Ba2YMn3O7 (Pmmm) by r2SCAN+U → computed band gap 0.00 eV
Rb3CeY2Te6 (C2/m) by r2SCAN+rVV10 → computed band gap 1.04 eV
β-Li3TaO4 (C2/c) by HSE → computed band gap 6.24 eV; vs observed: smallest direct gap 4.85 eV (diffuse reflectance)
Ba3Zn2As2P2 (C2/m) by HSE → computed band gap 0.00 eV
BaCo2Si2 (I4/mmm) by HSE → computed band gap 0.00 eV
Rb2BrF7 (C2/c) by HSE → computed band gap 5.06 eV
BaSn2Bi2 (I4/mmm) by HSE → computed band gap 0.00 eV
CsBe2PuF8 (R32) by r²SCAN → computed band gap 0.98 eV
Ba2NdPaO6 (Fm-3m) by r²SCAN (remark: 4f levels left out) → computed band gap 3.89 eV
LiSr2Co2N3 (C2/c) by HSE → computed band gap 1.91 eV
ScHfIr6 (P4/mmm) by r²SCAN → computed band gap 0.00 eV
Rb3La2ErSe6 (C2/m) by HSE (remark: 4f levels left out) → computed band gap 2.91 eV